r2SCAN meta-GGA run on antipovite (Cu5O2(PO4)2) finished: density = 4.63 g/cm³, energy above competing phases = 2 meV/atom, cohesive energy = 4.66 eV/atom
r2SCAN+U run on CsCoO2 (cesium cobalt oxide) [I-42d, no. 122] finished: density = 5.20 g/cm³, energy above competing phases = 26 meV/atom
r2SCAN meta-GGA run on Cu5V2O10 (copper vanadium oxide) [C2/m, no. 12] finished: volume = 17.2 Å³/atom; vs observed: Cu5V2O10 (P21/c): volume = 11.50 Å³/atom (diffraction)
DFT (PBE) run on HfZrI4 [P2/m] finished: formation energy = -0.66 eV/atom
r2SCANh run on TlSe-type TlInS2 [I4/mcm] finished: calculated band gap = 1.69 eV; vs observed: TlInS2 (C2/c): band gap = 2.2 eV (indirect)
r2SCAN meta-GGA run on Li2PdF6 (lithium palladium fluoride) [P42/mnm, no. 136] finished: net magnetic moment = 0.00 μB/atom
DFT (PBE) run on Li-Y-Sn compound LiYSn [Pnma, no. 62] finished: formation energy = -0.69 eV/atom
r2SCAN+rVV10 run on tin tetrachloride (SnCl4) [P21/c, no. 14] finished: density = 2.90 g/cm³, energy above competing phases = -355 meV/atom, cohesive energy = 2.93 eV/atom
DFT (PBE) run on CrMn6C3 (chromium manganese carbide) [P63mc, no. 186] finished: largest atomic moment = 0.53 μB, magnetisation = 0.00 T, size of the spin polarisation at Fermi level = 0.0 %, lead of parallel spins over the best other order = -1 meV per magnetic atom
r2SCAN+rVV10 run on ordered Rb0.5Na1.5PtC2 [P-3m1, no. 164] finished: formation energy = -0.04 eV/atom
r2SCAN+rVV10 run on CrWI6 (chromium tungsten iodide) [R3, no. 146] finished: net magnetic moment = 0.75 μB/atom
r2SCAN meta-GGA run on Hf-Co-Cu-Al compound HfCoCuAl [P3m1, no. 156] finished: calculated band gap = 0.00 eV